Calculated properties

We ran SCAN+rVV10 on IrTi3Hf2 (R-3m, rhombohedral) and found that its atomic volume is 17.5 A^3/atom.
When SrHOBr (P6_3mc, hexagonal) is calculated with vdW-DF2, the atomic volume is 21.5 A^3/atom.
When TiAg2Rb2Se4 (C222, orthorhombic) is calculated with r²SCAN+D3(BJ)-ATM, the atomic volume is 28.5 A^3/atom.
When ZrSe2I2 (C2/m) (+2% biaxial strain in the (001) plane) is calculated with LDA, the atomic volume is 31.8 A^3/atom.
We ran HSE06 on trigonal barium silicide (P-3m1, trigonal) (under 1 GPa pressure) and found that its atomic volume is 24.8 A^3/atom. When BaSi2 (P-3m1) at ambient pressure is measured, the volume is 25.20 Å³/atom (diffraction).
When CuNiYLa (Amm2, orthorhombic) is calculated with r2SCAN, the atomic volume is 22.3 A^3/atom.
We ran r²SCAN+D3(BJ) on AuAgRb2Te2 (P-6m2, hexagonal) and found that its atomic volume is 33.1 A^3/atom.
We ran PBEsol on Sn8PbSi (I-4) and found that its atomic volume is 33.7 A^3/atom.
When Na5PS (P4/mmm, tetragonal) is calculated with BEEF-vdW, the atomic volume is 22.5 A^3/atom.
When V2TiSb (P4_2/mmc, tetragonal) is calculated with SevenNet-0 (machine-learned potential), the atomic volume is 15.6 A^3/atom.
When rock-salt indium(II) telluride (uniaxial strain ε = -2% along [111]) is calculated with MS2, the atomic volume is 29.0 A^3/atom. In the lab, unstrained InTe (Fm-3m) shows a volume of 29.22 Å³/atom (diffraction).
We ran HSE06 on Nb2Mo (Cmcm) and found that its atomic volume is 16.9 A^3/atom.